Simulation summary

* Gd$_2$Fe$_3$Ni$_7$ (01$\bar{1}$8) [R3m]: r2SCAN meta-GGA surface energy per unit area 1.85 J m-2
* ZnAlAsSe [Pmm2]: r²SCAN+rVV10 energy above the lowest-energy combination of other phases 40 meV per atom
* SrGe$_2$As$_2$ [P4$_2$mc], temperature: 300, bands: hse06, carriers: holes, doping: 19: perturbation theory (r²SCAN) ε$_∞$ (AMSET input) 12.1
* SrCaLuInTe$_4$ [P2/m]: r2SCAN meta-GGA calculated density 5.64 g/cm³, energy above the lowest-energy combination of other phases 31 meV per atom, cohesive energy of the solid 3.97 eV atom⁻¹
* LiSrBeSi [Cmcm]: r²SCAN+rVV10 calculated density 2.62 g/cm³, energy above the lowest-energy combination of other phases 261 meV per atom, cohesive energy of the solid 3.13 eV atom⁻¹, D(E$_F$) 0.43 per eV per atom
* ScV$_3$B$_8$ [P6/mmm]: r2SCAN meta-GGA bulk elastic modulus 266 GPa
* Rb$_2$PtC$_2$ [P4$_1$22]: r2SCAN meta-GGA formation energy from the elements -0.14 eV atom⁻¹
* NaZrSe$_2$ [R$\bar{3}$m]: r2SCAN meta-GGA minimum ħω_p over polarizations 1.19 eV, middle principal plasma frequency normalised by the highest 1, solar absorptivity of a planar surface 64 %, T$_{vis}$ (daylight, 200 nm thick film) 8 %, localized surface plasmon resonance quality factor −ε$_1$/ε$_2$ at 555 nm 0.00, reflectance at 555 nm 27 %
* CaNb2O6 [P-3]: PBE0 cell volume per atom 13.3 Å^3/atom; vs lab value: CaNb2O6 (Pbcn): volume = 12.41 Å³/atom (diffraction)
* CuGaSi$_2$As$_4$ [I$\bar{4}$], temperature: 300: HSE06 hybrid DFT BTE-calculated κ$_{latt}$ in the direction of easiest heat flow at 300 K (DFT-HSE06) 25.99 W m-1 K-1, average isotopically pure lattice thermal conductivity at 300 K (BTE, HSE06) 25.71 W m-1 K-1, fraction of the scattering of heat-carrying phonons arising from four-phonon (4ph) processes in an HSE06 Boltzmann transport calculation at 300 K 9.8 %, phonon mean-free-path at a normalised accumulated thermal conductivity of 0.5 at 300 K (Peierls–Boltzmann equation, HSE06) 336.5 nm, HSE06 lattice thermal conductivity in the a direction at 300 K from the phonon BTE 25.99 W m-1 K-1, κ$_L$ along b at 300 K (BTE, HSE06) 25.99 W m-1 K-1
* Ta$_2$V$_3$Ge [P6$_3$/mmc]: r2SCAN meta-GGA logarithmic average phonon frequency ω$_{log}$ in r2SCAN 18.0 meV, London magnetic penetration depth of the defect-free crystal from r2SCAN 88 nm, coherence length ξ of the defect-free superconductor calculated with the r2SCAN functional 13 nm, superconducting gap variation over the Fermi surface (r2SCAN) 31 %, twice the first moment of the Eliashberg function α²F(ω) in r2SCAN 455 meV²
* CaO$_2$ (calcium peroxide) [Pa$\bar{3}$]: r2SCAN meta-GGA calculated density 3.02 g/cm³, energy above the lowest-energy combination of other phases 67 meV per atom, cohesive energy of the solid 4.68 eV atom⁻¹; vs lab value: CaO2 (I4/mmm): density = 3.23 g/cm³
* SiO$_2$ (silica) [I$\bar{4}$2d], temperature: 300: Boltzmann equation in PET-MAD, on a structure that the potential relaxed and DFT didn't off-diagonal share of the lattice thermal conductivity at 300 K in an MLIP-based BTE calculation 4.59 %, Γ$_{4ph}$/Γ$_{total}$ of heat-carrying modes (300 K, BTE, ML potential) 23.2 %, mean free path above which phonons carry half of the heat at 300 K (Boltzmann transport, machine-learned potential) 12.8 nm, 300 K lattice thermal conductivity (LTC) along a from the Peierls–Boltzmann equation using a machine-learned potential 14.06 W m-1 K-1, BTE-calculated LTC along the b axis at 300 K using a machine-learning force field (MLFF) 14.06 W m-1 K-1, phonon thermal conductivity along the c axis at 300 K from the BTE with an ML potential 11.10 W m-1 K-1; vs lab value: SiO2 (P3221): thermal conductivity = 10.4 W/(m K) (along c, 300 K, TPRC recommended value from measurements); SiO2 (α-quartz, P3121): thermal conductivity = 0.0621 W/(cm K) (single crystal, in the basal plane, 300 K)
* Be$_2$(NH$_3$)B$_2$N$_2$F$_4$ [P3]: HSE06 hybrid DFT (remark: or more) HSE06 hole effective mass along the heaviest direction 50 m0
* VMn$_2$Co$_3$Ge$_2$P (131) [Amm2]: r2SCAN meta-GGA surface energy per unit area 1.45 J m-2
* CuCdAuSiTe4 [I-4]: HSE06+D3 calculated smallest direct gap 1.18 eV, calculated density 6.77 g/cm³, energy above the lowest-energy combination of other phases 28 meV per atom
* Na$_4$Li$_8$Sn$_3$Sb [P6$_3$mc]: r2SCAN meta-GGA calculated density 3.00 g/cm³, energy above the lowest-energy combination of other phases 32 meV per atom, cohesive energy of the solid 2.25 eV atom⁻¹, D(E$_F$) 0.14 per eV per atom
* Mg$_2$AlSbN$_4$ (110) [I$\bar{4}$]: r2SCAN meta-GGA surface energy per unit area 2.59 J m-2
* LiBeP [P6$_3$mc]: HSE06+D3 cell volume per atom 11.1 Å^3/atom; vs lab value: LiBeP (P4/nmm): volume = 13.15 Å³/atom (diffraction)
* Bi$_2$FeInO$_6$ [Pc]: r²SCAN+U, at 0 K, by one route P$_s$ 73.2 μC cm⁻²
* Ag$_2$BiZn$_2$GaTe$_2$O$_{12}$ [I4$_1$/acd]: HSE06 hybrid DFT calculated smallest direct gap 2.66 eV
* LiTiO(AsO4) [C2/c]: G0W0 with the Bethe-Salpeter equation (from r²SCAN) calculated optical band gap (G0W0-BSE) 3.97 eV, lowest direct exciton energy (G0W0+BSE) 3.97 eV, calculated exciton binding energy E$_b$ accounted for in the optical band gap 0.97 eV
* KNaTaWO$_6$ [P4bm]: r2SCAN meta-GGA shear modulus of elasticity 121 GPa, E 301 GPa
* Mo$_3$AlGe$_5$ [C2]: r2SCAN meta-GGA calculated density 8.36 g/cm³, energy above the lowest-energy combination of other phases 32 meV per atom, cohesive energy of the solid 4.58 eV atom⁻¹, D(E$_F$) 0.36 per eV per atom